Calculated properties

crystal & space group & theory & remark & magnetic moment [μB/atom] & expt. \\
\hline
CoP & Pnma, #62 & r²SCAN+D3 & - & 0.14 & - \\
rock-salt CeN & - & HSE06 & - & 0.50 & - \\
CdCl2-type NiCl2 & R-3m & r²SCAN+D4 & in its own antiferromagnetic order & 0.00 & - \\
α-MnAs & P6$_{3}$/mmc, #194 & PBE0 & - & 2.00 & saturation moment per atom = 1.7 μB (hexagonal NiAs-type, single crystal, 0 K, magnetization) \\
Cr5Si3 & I4/mcm & r2SCAN & in its own antiferromagnetic order & 0.00 & - \\
alpha-VIr & Cmmm & rev-vdW-DF2 & - & 0.00 & - \\
Rh2VSn & I4/mmm & HSE06 & in its own antiferromagnetic order & 0.00 & - \\
BaV$_{6}$O$_{11}$ & P6$_{3}$/mmc, #194 & PBE+U & - & 0.56 & - \\
VAu2 & Cmcm & rev-vdW-DF2 & in its own antiferromagnetic order & 0.00 & - \\
GdPd & Cmcm, #63 & AM05 & in its own antiferromagnetic order & 0.00 & - \\
NaCl-type GdN & - & rVV10 & - & 3.50 & saturation moment per atom = 3.3 μB (0 K) \\
L12 TaRh3 & Pm-3m & PBE+D3 & - & 0.00 & - \\
α-NiS & P6$_{3}$/mmc, #194 & PBE+U & in its own antiferromagnetic order & 0.00 & - \\
C15 ZrCo$_{2}$ & Fd-3m, #227 & optB86b-vdW & - & 0.00 & - \\
BaMnO$_{3}$ & P6$_{3}$mc, #186 & MS2 & in its own antiferromagnetic order & 0.00 & - \\
skutterudite LaRu$_{4}$P$_{12}$ & - & PBE0 & - & 0.03 & - \\
CeNi$_{2}$Al$_{3}$ & P6/mmm, #191 & RPBE & - & 0.00 & - \\
Ba$_{3}$NiSb$_{2}$O$_{9}$ & P6$_{3}$mc, #186 & r²SCANh & in its own antiferromagnetic order & 0.00 & - \\
perovskite KCuF$_{3}$ & I4/mcm, #140 & rVV10 & in its own antiferromagnetic order & 0.00 & - \\
MoPt2-type VPt$_{2}$ & - & OFR2 & - & 0.00 & - \\
CeCoIn$_{5}$ & P4/mmm, #123 & r²SCAN0 & - & 0.15 & - \\
MnB4 & P21/c & B3LYP & in its own antiferromagnetic order & 0.00 & - \\
rutile-type CoF$_{2}$ & - & rVV10 & in its own antiferromagnetic order & 0.00 & - \\
MnP-type CrAs & - & r²SCAN0 & in its own antiferromagnetic order & 0.00 & CrAs (zincblende, F-43m): saturation moment per atom = 1.5 μB (film, 300 K, epitaxial on GaAs(001), field in plane, SQUID magnetometry) \\
NiPS$_{3}$ & C2/m, #12 & r²SCAN0 & in its own antiferromagnetic order & 0.00 & - \\
monoclinic MoO2 & P21/c & PBE0 & in its own antiferromagnetic order & 0.00 & - \\
MnGeP$_{2}$ chalcopyrite & - & LDA & - & 0.00 & - \\
RbOs$_{2}$O$_{6}$ & Fd-3m, #227 & HSE06+D3 & - & 0.11 & - \\
orthorhombic YFeO$_{3}$ & Pnma, #62 & rev-vdW-DF2 & in its own antiferromagnetic order & 0.00 & - \\
Co2MnGe & Fm-3m & PBEsol & - & 1.25 & saturation moment per atom = 1.28 μB (L21, spontaneous magnetisation at 4.2 or 5 K) \\
calcite-type FeBO$_{3}$ & R-3c, #167 & optB88-vdW & in its own antiferromagnetic order & 0.00 & - \\
VMoO5 & P4/n & BLYP & in its own antiferromagnetic order & 0.00 & - \\